Calculations on an isolated sheet of gamma-GaSe (space group R3m) (1-layer slab) with LDA yield a formation enthalpy of -0.52 eV/atom.
Calculations on a neutral vacant Al site in AlGaP2 (space group Pmn21) (relative to the pure elements, supercell of 32 atoms) with PBE yield an E_f of 4.96 eV.
Calculations on a neutral Cu interstitial in Ge11Si (space group P3m1) (36-atom cell, Ge-rich) with optB88-vdW (remark: doubtful: it includes the strain energy of another functional's geometry) yield an E_f of 1.74 eV.
With LDA, we obtain for an isolated sheet of monoclinic GeAs (space group C2/m) (1-layer slab) an effective mass of electrons of 0.15 m₀.
Measurements on CdTe (β, F-43m) find a band gap of 1.44 eV (300 K). With HSE06@PBE, we obtain for cinnabar CdTe a calculated energy gap of 0.84 eV.
Calculations on AgReO4 (space group I41/a) with PBE0+D3(BJ) yield a calculated widest DOS gap near the Fermi level EF of 4.368 eV and a calculated electronic gap between occupied and empty levels of 4.368 eV.
With revPBE, we obtain for a neutral Nb interstitial in Nb2YLaO8 (space group C2) (simulation box of 24 atoms) a net magnetic moment of the simulation cell (spin only) of 1 μB and a largest local magnetic moment (spin contribution) of 0.375 μB.
Calculations on a (100)-oriented film of TiSi (ca. 11 Å thick, outermost titanium exchanged for hafnium) with LDA (VWN) (remark: doubtful) yield an average DOS within approximately ±0.2 eV of the Fermi level of 0.600 states/eV per atom.
Calculations on Sc-site Ti (4-fold site) in AlScO3 (space group Cm) (25% Ti doping) with HSE06 yield a calculated widest DOS gap near the Fermi level EF of 3.044 eV, a calculated electronic gap between occupied and empty levels of 2.284 eV, a net magnetic moment of the simulation cell (spin only) of 1 μB and a largest local magnetic moment (spin contribution) of 0.779 μB.
Experiment gives BN (P-6m2) an optical gap of 6.04 eV (deep-UV cryogenic micro-photoluminescence of the exciton). With HSE06@PBE, we obtain for BN (space group P-6m2) a calculated widest DOS gap near the Fermi level EF of 5.678 eV and a calculated electronic gap between occupied and empty levels of 5.678 eV.
With PET-OMat-S (machine-learned potential), we obtain for In2Ga4As3N3 (space group Cm) a formation enthalpy of -0.10 eV/atom.
Calculations on CrW2NbP2 (space group P4mm) with PBE yield an elastic tensor component C33 of 345.4 GPa, an elastic tensor component C44 of 91.38 GPa, a Poisson's ratio νH in the Hill approximation of 0.229, a vL (polycrystal) of 5.662 km s⁻¹, a transverse wave speed cT in a polycrystalline solid of 3.358 km s⁻¹ and a Debye temperature from elastic constants of 452.9 K.
Calculations on As-site Si (site 1 of 2) in Rb3As5O9 (space group P31m) (1 of 10 replaced) with PBE+D3 yield a net magnetic moment of the simulation cell (spin only) of 1.003 μB and a largest local magnetic moment (spin contribution) of 0.232 μB.
Calculations on an isolated sheet of SnPbO2 (space group P4mm) (N = 2 layers) with LDA (remark: doubtful) yield an ionization potential (IP) of 5.49 eV.
Calculations on neutral Ge on the C site (site 1 of 3) in GeSi8C3 (space group Cm) (relative to the pure elements, supercell of 36 atoms) with SCAN (remark: doubtful: it includes the strain energy of another functional's geometry) yield an E_f of -0.10 eV.
With revPBE+D3(BJ), we obtain for GaAl3N2As2 (space group Fmm2) a calculated energy gap of 0.00 eV.
Calculations on TiCs2Cl4Br2 (1 1 0) (space group Imm2) (slab thickness = 12.0 Å) with PBE (remark: doubtful: it includes the strain energy of another functional's geometry) yield a surface energy σ of 0.05 J/m².
With PBEsol, we obtain for β-PbLi (1 1 0) (space group Pm-3m) (slab thickness = 12.4 Å) an average nearest-neighbour interatomic distance of 3.021 Å, a slab thickness d between the centres of the outermost atoms of 10.06 Å and a smallest interatomic separation of 3.001 Å.
With MACE-MPA-0 (machine-learned potential), we obtain for ZnMgSi2N4 (space group Pc) a formation enthalpy of -1.05 eV/atom.
With LDA, we obtain for rock-salt AgCl (0 0 1) (slab thickness = 22.2 Å) (remark: doubtful: it includes the strain energy of another functional's geometry) a surface energy σ of 0.45 J/m².
With PBEsol, we obtain for the (101) surface of Ir2Cu (space group I4/mcm) (7.1 Å film) a surface energy σ of 1.52 J/m².
With r2SCAN, we obtain for the (11-20) surface of MnSb (space group P63/mmc) (8.0 Å film) an average DOS within approximately ±0.2 eV of the Fermi level of 0.423 states/eV per atom, a DOS spin polarization near EF of 2.39 % and a largest local magnetic moment (spin contribution) of 3.804 μB.
With SevenNet-0 (machine-learned potential), we obtain for Li2ScInO4 (space group I-4m2) a bulk modulus K of 96 GPa.
Calculations on the (11-20) surface of delafossite AgAlO2 (space group R-3m) (8.7 Å film) with r2SCAN yield an ionization potential (IP) of 5.43 eV.